## HfTi3O8 in Amm2
PBEsol results
density: 5.688 g/cm³
mean distance to the nearest neighbour: 1.882 Å
lattice constant a: 3.723 Å
lattice constant b: 6.246 Å
lattice constant c: 11.30 Å
mean distance from the Ti site to its 4 nearest neighbours: 1.899 Å

## Ni3Fe in R-3m, -1% biaxial strain parallel to (0001)
PBEsol results
volume: 10 Å³/atom
observed: unstrained Ni3Fe (Pm-3m): volume = 11.14 Å³/atom (diffraction)

## MnSnBi in Fmmm, -0.75% biaxial strain in the (010) plane
r2SCAN results
calculated band gap: 0.0 eV

## Nb6ZnSn in Pm-3
MACE-MPA-0 (machine-learned potential) results
energy of formation: -0.1 eV/atom